DFT results

Cr5Nb3C4 [P4mm], spins alternating (110) planes; optPBE-vdW (remark: doubtful: it includes the strain energy of another functional's geometry); energy relative to the FM-initialized state: -1.75 meV per Cr atom
Ga5InTe3Se3 [Cm], at 1 GPa; rev-vdW-DF2; calculated Eg (direct): 0.641 eV
CdCoMn2 [F-43m]; HSE12 (remark: not the ground state); magnetic moment: 2.59 μB/atom
NpP [Fm-3m]; OFR2; cell volume per atom: 22.1 A^3/atom
CuNi4Pt5 [P4/mmm]; PET-OMat-S (machine-learned potential); shear modulus (VRH average): 79.10 GPa; Young's modulus E in the Hill approximation: 210.4 GPa; C11: 337.0 GPa; C12: 136.3 GPa; C13: 167.7 GPa; C33: 248.5 GPa
HgZn4S2Te3 [Cm], -0.75% biaxial strain in the (001) plane; Stillinger-Weber (force field); total energy per atom referenced to zero strain: 0.979 meV per atom; average in-plane stress (tensile positive): -0.825 GPa
Ba3Ge4 [Immm], at 4.5 GPa; r²SCAN; maximum first-shell Ge–neighbour separation r_max: 2.508 angstrom; (V − V0)/V0: -9.203 %
Au4B [R-3m]; SevenNet-0 (machine-learned potential); ΔEf: 0.24 eV per atom
TiMo2Si2C5 [P3m1]; PET-OMat-S (machine-learned potential); cell volume per atom: 12.0 A^3/atom
CrRbSe2 [R-3m], spins 90° spiral; DFT-LDA; magnetic moment: 0.00 μB/atom
Be2Cd3Se5 [Imm2]; SG4 (remark: without LO-TO splitting); highest-frequency Γ mode without LO–TO splitting: 504 cm⁻¹
TiSi [Pm-3m]; MS2; cell volume per atom: 14.9 A^3/atom
α-WCl6, at 1.5 GPa; HSE06+D3 (remark: doubtful); orientationally averaged effective hole mass (harmonic average): 1.244 m_e
Hf4MnFe3 [P4/mmm], at 2 GPa; GGA-PBEsol; cell volume per atom: 14.7 A^3/atom
Cr2FeNaO8 [C2/m]; HSE; magnetic moment: 0.42 μB/atom
COTe [R3m], at 0.5 GPa; HSE06+D3; calculated Eg (direct): 3.960 eV; orientationally averaged effective hole mass (harmonic average): 1.458 m_e
Y2CuO4 [I4/mmm]; PBEsol+SOC; DOS within ~0.2 eV of EF: 0.098 states/eV per atom
CuIrO3 [C2/m]; r²SCAN (remark: doubtful: the average over energy may be far from the value at the Fermi level itself, and can even change the other way); DOS within ~0.2 eV of EF: 0.697 states/eV per atom
AlAuS2 [P42/m]; WC (remark: doubtful: it relaxed to a cell whose proportions differ from the given one's by over 8%); Debye temperature ΘD from the average sound velocity: 165.5 K
cubic TiPbO3; GGA-PBEsol; lowest photon energy hν with α ≥ 10 μm⁻¹: 2.612 eV; optical reflectance for 589 nm light: 29.73 %; n(589 nm): 3.398; imaginary refractive index (589 nm): 0.028; n(193 nm): 2.519; imaginary refractive index (193 nm): 2.259 [expt.: TiPbO3 (P4mm): refractive index = 2.668 (ceramic, at 633 nm, 300 K, ellipsometry)]
B2PAs [I-42d]; r²SCAN; C33: 325.6 GPa; C44: 178.0 GPa; polycrystalline Poisson's ratio ν (Hill average): 0.127; empirically estimated Vickers hardness: 23.47 GPa; longitudinal wave velocity of the polycrystalline aggregate: 9.310 km/s; aggregate shear-wave velocity VS: 6.086 km/s
Ac2OH4 [R-3m]; SevenNet-0 (machine-learned potential); C11: 101.4 GPa; C12: 119.0 GPa; C13: 28.14 GPa; C33: 139.0 GPa; C44: 13.53 GPa
FeNaCs2F6 [Fm-3m]; evGW0@r²SCAN; calculated E_gap: 8.85 eV
Ba2CN2H2 [P-3m1]; AM05; orientationally averaged effective hole mass (harmonic average): 1.244 m_e; shear modulus (VRH average): 8.57 GPa; Young's modulus E in the Hill approximation: 24.02 GPa; C11: 65.47 GPa; C12: 26.78 GPa
Sr2ZrBiO6 [P21/c]; GGA-PBEsol; a-axis length: 5.847 angstrom; b: 5.982 angstrom; length of lattice vector c: 10.17 angstrom; ρ_calc: 6.514 g/cm^3; nearest-neighbor distance averaged over all atoms: 2.185 angstrom; conventional-cell β: 125.0 degrees
zinc-blende SnTe; RPA@r²SCAN; ΔEf: 0.14 eV per atom [expt.: SnTe (cubic, Fm-3m): formation enthalpy = -61.1 kJ/mol]
ZnSr4Si3 [Pmm2]; GGA-PBEsol; calculated E_gap: 0.00 eV
In3Al4P4Bi3 [R3m], on the lattice of In3Al4P4Sb3; r²SCAN; DOS within ~0.4 eV of EF: 0.191 states/eV per atom
InRhRuHf [P-43m], -1.5% biaxial strain in the (111) plane; r²SCAN; cell volume per atom: 16.2 A^3/atom
In3Pd2Gd [P6/mmm]; HSE; calculated E_gap: 0.00 eV
Nb2WRe5 [Imm2]; HSE (remark: doubtful: it includes the strain energy of another functional's geometry); ΔEf: -0.07 eV per atom
bcc Ge; WC; cell volume per atom: 18.5 A^3/atom [expt.: Ge (Fd-3m): volume = 22.63 Å³/atom (298 K, diffraction)]